Simulation summary

crystal, space group, functional, result, experiment
Mg2GeO4 (magnesium orthogermanate), Imma, HSE, mean atomic volume 10 Å³/atom, Mg2GeO4 (Fd-3m): volume 10.01 Å³/atom (diffraction)
Sc3ZrN4, Cmmm, MACE-MPA-0 (machine-learned potential), formation energy -2.0 eV atom⁻¹, -